1. Zr3B4Cl2 (space group P-3m1): PBE V/N 14.9 Å³ per atom
2. Ni3CdO6 (space group R3, rhombohedral): PBE V/N 10.2 Å³ per atom
3. Mn19PbO20 (space group I-4, tetragonal): r2SCAN+U V/N 13.5 Å³ per atom
4. TlPtKH6 (space group F-43m, cubic): r2SCAN V/N 15.3 Å³ per atom
5. Ga2Zn2Y (space group I4/mmm, tetragonal): r2SCAN V/N 17.9 Å³ per atom
6. FeLiO2 (space group Pnnm, orthorhombic): r2SCAN V/N 8.6 Å³ per atom
7. CoRhPd6 (space group Fm-3m): r2SCAN V/N 14.5 Å³ per atom
8. Rh6SrSb4 (space group P-6m2, hexagonal): r2SCAN V/N 18.4 Å³ per atom
9. HgO (space group I4/mmm): r2SCAN+rVV10 V/N 14.1 Å³ per atom [measured: HgO (Imm2): volume = 16.13 Å³/atom (diffraction)]
10. Ga3Mn2 (space group P4/m, tetragonal): r2SCAN V/N 14.4 Å³ per atom
11. MoWF6 (space group Fm-3m, cubic): r2SCAN V/N 17.1 Å³ per atom
12. PbPd7 (space group P4/mmm, tetragonal): PBE V/N 16.3 Å³ per atom
13. VNa3O4 (space group I-42m, tetragonal): r2SCAN+D3 V/N 14.5 Å³ per atom
14. CoRbO2 (space group Pna21, orthorhombic): r2SCAN+U V/N 16.4 Å³ per atom
15. AuYSi (space group P-6m2, hexagonal): r2SCAN V/N 20.8 Å³ per atom [measured: AuYSi (P63mc): volume = 20.03 Å³/atom (diffraction)]
16. Co2AgSeCl3 (space group R-3m, rhombohedral): r2SCAN V/N 21.4 Å³ per atom